Computed values

crystal	space group	system	experimental value	theory	remark	result
KNbO3	Pm-3m	+1% uniaxial strain along [001]	-	LDA	-	calculated electronic band gap 1.5 eV
2H-GaCuO2	P63/mmc	under uniaxial strain of +2% in the [0001] direction	unstrained GaCuO2 (R-3m): density = 6.034 g/cm³ (X-ray)	PBEsol	-	lattice parameter a 2.956 Å; c-axis lattice parameter 11.66 Å; theoretical density 6.220 g/cm3; average nearest-neighbor distance 1.905 Å; minimum first-shell distance around O 1.874 Å; longest center-to-vertex distance in the O coordination polyhedron 1.999 Å
PdMo5TiTa	Immm	-	-	r2SCAN	-	E_form 0.0 eV/atom
CH4N2Te	Pnma	-	-	HSE06+BSE	-	lowest direct exciton binding energy 1.168 eV; lowest bright exciton energy 2.578 eV
HfGe2	I4/mmm	-	HfGe2 (Cmcm): volume = 18.03 Å³/atom (diffraction)	PET-OMat-S (machine-learned potential)	-	volume per atom 18 Å3/atom
C30H32N2O2	P-1	under 4 GPa pressure	-	TASK	-	calculated electronic band gap 0.8 eV
Ni2Ti	Fd-3m	-	-	PBEsol	-	volume per atom 12 Å3/atom
TiTa2VS8	P2/m	-	-	HSE06+D3(BJ)	-	E_form -1.3 eV/atom
GaNa2I3	C2/m	C2/m site ordering	-	PBEsol	-	E_form -1.1 eV/atom
GaSc5P6	P4/mmm	-	-	r2SCAN	-	theoretical density 3.554 g/cm3; average nearest-neighbor distance 2.639 Å; lattice parameter a 3.733 Å; c-axis lattice parameter 16.11 Å; mean distance between the phosphorus site and the 6 closest atoms 2.655 Å
NpCo2Si2	I4/mmm	-	-	LDA	-	magnetic moment 0.0 μ_B/atom
AmO2	Fm-3m	biaxially strained by +2.25% in the (001) plane	unstrained AmO2 (Fm-3m): volume = 12.95 Å³/atom (diffraction)	r2SCAN	-	volume per atom 13 Å3/atom
GaMnAg2Se4	Ama2	-	-	TM	-	average DOS within approximately ±0.4 eV of the Fermi level 0.396 states/eV per atom; spin polarisation near the Fermi level 42.01 %; max. atomic spin moment ms 4.090 Bohr magnetons
Zn5Cd3S6Se2	P3m1	-	-	PET-MAD-S 1.6 (machine-learned potential)	-	bulk modulus B0 64 GPa
Cd2BaLi2Ge2	R-3m	under uniaxial strain of +1% in the [1-100] direction	-	PBEsol	-	volume per atom 22 Å3/atom
Zn2Hg2Se3S	Pm	-	-	HSE06	-	mean distance between the zinc site and the 4 closest atoms 2.465 Å
RhSeSO8	Cm	-	-	rev-vdW-DF2	-	lattice parameter a 9.019 Å; lattice parameter b 7.207 Å; c-axis lattice parameter 4.698 Å; theoretical density 3.768 g/cm3; average nearest-neighbor distance 1.626 Å; lattice angle β of the conventional cell 99.25 °
NiPt2Zr	I4/mmm	-	-	PBEsol	-	E_form -0.9 eV/atom
MgCd3Hg2Te6	C2	-	-	PET-OMat-S (machine-learned potential)	-	volume per atom 36 Å3/atom
Ge3Si	P21/m	-2% biaxial strain in the (001) plane	-	r2SCAN	without LO-TO splitting	ω_max(Γ) 493 1/cm
Cu4SmLaMg2	P-6m2	under uniaxial strain of +0.5% in the [0001] direction	-	HSE06	-	magnetic moment 0.8 μ_B/atom
CrIn2O6	I-42m	-	-	MACE-MPA-0 (machine-learned potential)	-	volume per atom 13 Å3/atom
Ag3NiCa4	Pmm2	-	-	PBEsol	-	average DOS within approximately ±0.2 eV of the Fermi level 0.497 states/eV per atom
CuPdPtMn	F-43m	-	-	HSE06	not the ground state; without LO-TO splitting	ω_max(Γ) 220 1/cm